First-principles data

As measured, YPO4 (I41/amd) has a = 6.882, c = 6.018 Å (zircon). When xenotime YPO4 in I41/amd is calculated with DFT-PBE, the unit-cell edge length a is 6.975 Å and the lattice constant c is 6.052 Å.

Measurements on MoN (P63mc) find a = 5.742, c = 5.619 Å (hexagonal delta, powder XRD). When delta-molybdenum mononitride in P63mc, No. 186 is calculated with RPBE, the unit-cell edge length a is 5.776 Å and the lattice constant c is 5.686 Å.

We ran hybrid DFT (HSE06) on La10OSe14 in I41/acd and found that its calculated min. direct gap is 2.33 eV.

We ran optB86b-vdW on chalcopyrite FeAgSe2 and found that its atomic volume is 23.4 A^3/atom.